First-principles data

crystal; symmetry; system; theory; remark; result; expt.
MgSiSe3; P42/mnm; -; r2SCAN+rVV10; -; "calculated density 3.50 g cm⁻³; energy relative to competing phases 62 meV atom⁻¹; cohesive energy (E_coh) 3.80 eV per atom"; -
SnPdTl₂Se₄; I4/mcm; element: Tl; r2SCAN+rVV10, harmonic; -; 1D u_rms(Tl) at 298 K (r2SCAN) 0.189 angstrom; -
InBa₂LiO₄; Fddd; -; PBE; -; "calculated density 5.37 g cm⁻³; cohesive energy (E_coh) 4.41 eV per atom"; -
CoCuF₆; P2₁/c; -; r2SCAN+U; -; calculated E_g 1.77 eV; -
ZrYLiO₄; P2/c; -; r2SCAN; -; "calculated density 4.35 g cm⁻³; energy relative to competing phases 32 meV atom⁻¹; cohesive energy (E_coh) 6.69 eV per atom"; -
PtLi₂; Fm3̄m; -; r2SCAN; -; atomic volume 17.0 Å^3/atom; PtLi2 (P6/mmm): volume = 13.46 Å³/atom (diffraction)
V₇MgO₈; C2/m; -; r2SCAN; -; total magnetic moment per atom 0.00 μB per atom; -
Rb2Mn6Se7; C2/m; -; PBE; -; atomic volume 30.2 Å^3/atom; -
InLuK₂Br₆; Pc; -; r2SCAN+rVV10; -; ΔE_f -1.78 eV per atom; -
ZnCu₂Zr; Fm3̄m; -; r2SCAN; -; "calculated density 8.06 g cm⁻³; energy relative to competing phases -3 meV atom⁻¹; cohesive energy (E_coh) 3.99 eV per atom; N(E_F) 0.31 per eV per atom"; -
AlPO4; Fddd; compare: structure; RPBE against the same structure; -; relative energy ΔE_RPBE with respect to the trial's reported lower-energy structure -7 meV atom⁻¹; -
NOBr; Pnma; -; r2SCAN+D4; -; "calculated density 2.95 g cm⁻³; energy relative to competing phases 173 meV atom⁻¹"; -
Sr2PbSnS4; P2/m; -; r2SCAN+rVV10; -; "calculated density 4.93 g cm⁻³; energy relative to competing phases 64 meV atom⁻¹; cohesive energy (E_coh) 4.33 eV per atom"; -
BeBaPH; P3m1; -; diffusion Monte Carlo on cohesion (with LDA's fixed nodes); -; cohesive energy E_coh from diffusion quantum Monte Carlo 3.46 eV per atom; -
C₄N₄S₄; P1̄; -; r2SCAN+D4; -; atomic volume 14.3 Å^3/atom; -
Sm2Sb3Te; P4mm; -; r2SCAN; 4f moments left out; total magnetic moment per atom 0.00 μB per atom; -